| compound | space group | system | method | remark | result | experiment |
|---|---|---|---|---|---|---|
| TcPt3O6 | Cmmm | -3% biaxial strain in the (010) plane | rev-vdW-DF2 | - | D(E) averaged from about 0.2 eV below to about 0.2 eV above E$_{F}$ 0.500 states/eV per atom; E$_{strained}$ − E$_{unstrained}$ 18.62 meV per atom; average in-plane normal stress (+ tensile, − compressive) -8.257 GPa | - |
| tetragonal ordered CoAl$_{0.75}$Ga$_{0.25}$ | No. 123 | at p = 10 GPa | MS-B86bl | - | D(E) averaged from about 0.2 eV below to about 0.2 eV above E$_{F}$ 0.402 states/eV per atom | - |
| ZnB2GeO6 | R-3, no. 148 | - | r2SCAN | doubtful | harmonic mean of the directional hole effective masses 1.937 m_e | - |
| Nb4Ta3Mo2 | P-3m1 | at 4 GPa | PBEsol | doubtful | D(E) averaged from about 0.2 eV below to about 0.2 eV above E$_{F}$ 0.956 states/eV per atom | - |
| monoclinic cesium platinum oxide (Cs$_{4}$PtO$_{4}$) | No. 12 | biaxial ε$_{∥}$ = +1.5%, (001) plane | r2SCAN | - | unit-cell parameter a 10.44 Å; length of lattice vector b 6.814 Å; unit cell dimension c 6.635 Å; calculated density 5.854 g/cm^3; ⟨d$_{NN}$⟩ 2.402 Å; minimum first-shell distance around O 1.950 Å | - |
| K2AgAuSe2 | P-6m2 | on the lattice of K2AgAuTe2 | r2SCAN | - | ⟨d$_{NN}$⟩ 3.048 Å; ⟨d$_{NN}$⟩ (Se site, 3-fold coordination) 2.741 Å | - |
| orthorhombic lead cadmium selenide (PbCd$_{4}$Se$_{5}$) | No. 44 | - | PBEsol | - | ΔH$_{f}$ -0.48 eV atom⁻¹ | - |
| triclinic C$_{18}$H$_{12}$CuS$_{12}$ | No. 2 | biaxial ε$_{∥}$ = -0.75%, (010) plane | rVV10 | - | cell volume per atom 12.5 Å³ per atom | unstrained C18H12CuS12 (P-1): volume 12.90 Å³/atom (293 K, diffraction) |
| monoclinic C$_{20}$H$_{8}$N$_{2}$S$_{4}$ | No. 4 | at p = 1.5 GPa | r2SCAN+D3(BJ) | - | cell volume per atom 10.9 Å³ per atom | C20H8N2S4 (P21) at ambient pressure: volume 12.16 Å³/atom (298 K, diffraction) |
| orthorhombic lanthanum manganese copper silicide (La$_{2}$MnCuSi$_{4}$) | No. 38 | - | MACE-MPA-0 (machine-learned potential) | without LO-TO splitting | top zone-centre optical mode 335 cm⁻¹ | - |
| orthorhombic Sc$_{3}$Ni intermetallic | No. 63 | -4.5% biaxial (001) strain at constant perpendicular cell length | MACE-MPA-0 (machine-learned potential) | - | E$_{strained}$ − E$_{unstrained}$ 38.28 meV per atom; average in-plane normal stress (+ tensile, − compressive) -7.410 GPa | - |
| Rh2AgGe | Pm-3m | - | optB88-vdW | doubtful: it includes the strain energy of another functional's geometry | energy relative to the ordered Fm$\bar{3}$m structure -28.58 meV per atom | - |
| SrRh6Sn3As | P-6m2 | - | PET-OMAD-S (machine-learned potential) | - | min. optical phonon freq. at Γ (imag. as negative) 85.52 cm⁻¹ | - |
| brookite TiO2 | Pbca | +5.4% shear strain between [001] and [100] | LDA | - | calculated bandgap 2.18 eV | unstrained TiO2 (brookite, Pbca): band gap 3.0 eV |
| Al3Se2S | P3m1 | - | HSE06+D3(BJ) | - | calculated E$_{g}$^dir 3.152 eV; harmonic mean of the directional hole effective masses 0.468 m_e | - |
| tetragonal Cr$_{4}$NbGa$_{3}$ intermetallic | No. 139 | - | r2SCAN | - | cell volume per atom 14.3 Å³ per atom | - |
| tetragonal yttrium iron boride (YFeB) | No. 129 | at p = 8 GPa | vdW-DF-cx | - | net magnetic moment μ 0.10 μB per atom | - |
| orthorhombic lanthanum lutetium iridium selenide (LaLu$_{5}$IrSe$_{2}$) | No. 38 | - | MS-PBEl | - | D(E) averaged from about 0.2 eV below to about 0.2 eV above E$_{F}$ 0.745 states/eV per atom | - |
| cubic ScNi$_{4}$Zn intermetallic | No. 216 | - | r2SCAN | - | cell volume per atom 12.5 Å³ per atom | - |
| triclinic Au$_{8}$In$_{2}$Bi intermetallic | No. 2 | biaxial ε$_{∥}$ = -1.6%, (100) plane | OFR2 | - | D(E) averaged from about 0.4 eV below to about 0.4 eV above E$_{F}$ 0.325 states/eV per atom | - |
| monoclinic PS$_{3}$F | No. 7 | - | LDA | - | harmonic mean of the directional hole effective masses 1.439 m_e | - |
| triclinic ordered Hf$_{0.5}$Ti$_{0.5}$Te$_{2}$ | No. 2 | - | r2SCAN+D3(BJ) | - | calculated bandgap 0.00 eV | - |
| Li7NbO6 | R3 | - | PBEsol | - | harmonic mean of the directional hole effective masses 1.208 m_e | - |
| trigonal CrRhGa intermetallic | No. 156 | - | r2SCAN | - | ΔH$_{f}$ -0.32 eV atom⁻¹ | - |
| monoclinic ordered Ag$_{2}$FeSnSe$_{3.5}$S$_{0.5}$ | No. 6 | at p = 2 GPa | HSE12s | - | net magnetic moment μ 0.00 μB per atom | - |
| VTe2 | P63mc | +1.5% biaxial strain in the (0001) plane | BEEF-vdW | doubtful | E$_{strained}$ − E$_{unstrained}$ 2.812 meV per atom; average in-plane normal stress (+ tensile, − compressive) 0.924 GPa | - |
| rhombohedral scandium manganese titanium oxide (Sc$_{2}$MnTiO$_{6}$) | No. 146 | - | rigid-ion Morse (force field) | without LO-TO splitting | top zone-centre optical mode 764 cm⁻¹ | - |
| orthorhombic ordered Cd$_{0.25}$Hg$_{0.75}$S | No. 38 | - | HSE06 | - | cell volume per atom 26.0 Å³ per atom | - |
| CrCu3 | I4/mmm | - | PBEsol | - | compression modulus 151 GPa | - |
| cubic vanadium chromium germanide (V$_{6}$CrGe) | No. 200 | uniaxially strained by +2.4% along [001] | LDA | - | calculated bandgap 0.00 eV | - |
| monoclinic SnGe$_{2}$SSe$_{5}$ | No. 8 | +2.4% biaxial (001) strain at constant perpendicular cell length | HSE06+D3 | - | ⟨d$_{NN}$⟩ 2.531 Å; minimum first-shell distance around Se 2.553 Å; d$_{max}$ from Se to its first coordination shell 2.715 Å | - |
| trigonal Ti$_{3}$Ru$_{4}$Ir$_{2}$Al$_{3}$ intermetallic | No. 164 | lattice fixed to that of Ti$_{3}$Ru$_{4}$Ni$_{2}$Al$_{3}$ | r2SCAN | doubtful: the average over energy may be far from the value at the Fermi level itself, and can even change the other way | D(E) averaged from about 0.4 eV below to about 0.4 eV above E$_{F}$ 0.462 states/eV per atom | - |